Simulation summary

vdW-DF2 predicts that BeZn3Te4 (I-42m, tetragonal) has a theoretical largest gap near EF of 1.575 eV and a theoretical electronic gap between occupied and empty levels of 1.575 eV.

BEEF-vdW predicts that a neutral K-on-Rb antisite (site 1 of 3) in Rb3KAg2P2 (Pm) (32-atom cell) has a theoretical largest gap near EF of 1.345 eV and a theoretical electronic gap between occupied and empty levels of 1.345 eV.

DD-r2SCANH predicts that Nd replacing La (Nd_La) in LaCoH6 (R-3m, rhombohedral) (on 1 of 4 sublattice sites) (remark: doubtful: the run may have ended in a false, metastable or unconverged electronic or spin state) has a theoretical largest gap near EF of 1.404 eV, a theoretical electronic gap between occupied and empty levels of 1.404 eV and a maximum atom-resolved spin moment of 2.740 μ_B.

HSE06 gives S replacing O (S_O) (next to 1 Ca and 2 Sn) in K2CaSnO4 (P2/m, monoclinic) (on 1 of 16 sublattice sites) a theoretical largest gap near EF of 3.524 eV and a theoretical electronic gap between occupied and empty levels of 3.524 eV.

HSE06 gives Ba replacing Ra (Ba_Ra) in Ra2YOsO6 (Fm-3m, cubic) (on 1 of 8 sublattice sites) (remark: not the ground state) a theoretical largest gap near EF of 1.807 eV, a theoretical electronic gap between occupied and empty levels of 1.807 eV, a net spin magnetisation per cell of 12 μ_B and a maximum atom-resolved spin moment of 2.181 μ_B.

B3LYP gives the neutral I vacancy (V_I) in Ca4N2ClI (R-3m, rhombohedral) (simulation box of 32 atoms) (remark: doubtful: the run may have ended in a false, metastable or unconverged electronic or spin state) a theoretical largest gap near EF of 1.799 eV, a theoretical electronic gap between occupied and empty levels of 0.000 eV and a net spin magnetisation per cell of 0.500 μ_B.

optB88-vdW gives the neutral Te vacancy (V_Te) (site 1 of 5) in Pb5Sn3Te8 (Cmmm, orthorhombic) (simulation box of 32 atoms) a theoretical largest gap near EF of 0.399 eV and a theoretical electronic gap between occupied and empty levels of 0.399 eV.

HSE06+D3(BJ) predicts that SnSSe (P6_3mc, hexagonal) has a theoretical largest gap near EF of 1.505 eV and a theoretical electronic gap between occupied and empty levels of 1.505 eV. When SnSSe (alloy, P-3m1) is measured, the band gap is 1.59 eV (nanostructure, diffuse reflectance).

HSE06 gives neutral interstitial Al (Al_i) in LiHg2AlSe4 (I-4, tetragonal) (simulation box of 40 atoms) a theoretical largest gap near EF of 1.080 eV and a theoretical electronic gap between occupied and empty levels of 0.000 eV.

HISS gives K replacing Li (K_Li) in LiSr2CuO4 (P4/mmm, tetragonal) (on 1 of 4 sublattice sites) (remark: doubtful) a theoretical largest gap near EF of 2.401 eV.

HSE06 gives Br replacing O (Br_O) (3-fold site) in LuSeO3F (P2_1/m, monoclinic) (on 1 of 12 sublattice sites) a theoretical largest gap near EF of 2.416 eV, a theoretical electronic gap between occupied and empty levels of 2.416 eV and a net spin magnetisation per cell of 1 μ_B.

HSE06 predicts that a neutral Si antisite on the In site (Si_In) in a sheet of InSiS3 (simulation box of 30 atoms) has a theoretical largest gap near EF of 1.503 eV, a theoretical electronic gap between occupied and empty levels of 0.634 eV, a net spin magnetisation per cell of 1 μ_B and a maximum atom-resolved spin moment of 0.260 μ_B.

HSE06 predicts that a neutral Se vacancy (site 2 of 2) in MgCd4Se2Te3 (Cm) (30-atom cell) has a theoretical largest gap near EF of 1.310 eV and a theoretical electronic gap between occupied and empty levels of 1.310 eV.

HSE06 gives a neutral S vacancy (site 2 of 3) in BeLa3CrS7 (P63) (24-atom cell) (remark: not the ground state) a theoretical largest gap near EF of 1.567 eV, a theoretical electronic gap between occupied and empty levels of 1.567 eV, a net spin magnetisation per cell of 8 μ_B and a maximum atom-resolved spin moment of 3.485 μ_B.

HSE06 predicts that pyrite-type GeN2 (Pa-3, cubic) has a theoretical largest gap near EF of 3.948 eV and a theoretical electronic gap between occupied and empty levels of 3.948 eV.

PBEsol predicts that Mg replacing Cd (Mg_Cd) in CdAs2 (I4_122, tetragonal) (on 1 of 8 sublattice sites) has a theoretical largest gap near EF of 0.383 eV and a theoretical electronic gap between occupied and empty levels of 0.383 eV. In experiments on undoped CdAs2 (I4122), the band gap is 1.0 eV (approximate value, crystalline).

rVV10 predicts that Re replacing Pb (Re_Pb) in β-PbO (Pbcm, orthorhombic) (on 1 of 16 sublattice sites) (remark: doubtful: the moment doesn't fit the electron count, so bands are partly filled on this k-mesh) has a theoretical largest gap near EF of 0.809 eV and a theoretical electronic gap between occupied and empty levels of 0.000 eV. Measurements on undoped PbO (orthorhombic, Pbcm) find a band gap of 2.67 eV (300 K, indirect).

HSEsol predicts that KMnF3 (I4/mcm) has a theoretical largest gap near EF of 5.028 eV, a theoretical electronic gap between occupied and empty levels of 5.028 eV and a maximum atom-resolved spin moment of 4.416 μ_B. Experiment gives KMnF3 (Pnma) an ordered moment of 4.8 μB (for Mn, give or take 0.2, at 10 K, by neutron diffraction, on a powder).

HSE06 gives Cd3ZnSe2Te2 (Pm, monoclinic) a theoretical largest gap near EF of 1.348 eV and a theoretical electronic gap between occupied and empty levels of 1.348 eV.

HSE06 gives Ni replacing Ag (Ni_Ag) in CsAgO (I4/mmm, tetragonal) (on 1 of 12 sublattice sites) a theoretical largest gap near EF of 2.139 eV, a theoretical electronic gap between occupied and empty levels of 2.139 eV, a net spin magnetisation per cell of 1 μ_B and a maximum atom-resolved spin moment of 0.973 μ_B.

DD-PBE0 predicts that Ga replacing Si (Ga_Si) in Ba2SiS4 (P2_1/m, monoclinic) (on 1 of 4 sublattice sites) (remark: doubtful: a hybrid seldom loses a moment, so this one has probably kept a false state from its start) has a theoretical largest gap near EF of 3.708 eV, a theoretical electronic gap between occupied and empty levels of 0.000 eV, a net spin magnetisation per cell of 0.000 μ_B and a maximum atom-resolved spin moment of 0.000 μ_B.

r2SCAN0 gives CsRbAuP (Ama2, orthorhombic) a theoretical largest gap near EF of 2.438 eV and a theoretical electronic gap between occupied and empty levels of 2.438 eV.

RS-DDH predicts that a neutral O interstitial in Rb2As3 (Fmmm) (30-atom cell) has a theoretical largest gap near EF of 1.011 eV and a theoretical electronic gap between occupied and empty levels of 1.011 eV.

HSE06 predicts that a neutral S vacancy (site 3 of 7) in MgCd2Zn4S7 (Cm) (28-atom cell) has a theoretical largest gap near EF of 2.256 eV and a theoretical electronic gap between occupied and empty levels of 2.256 eV.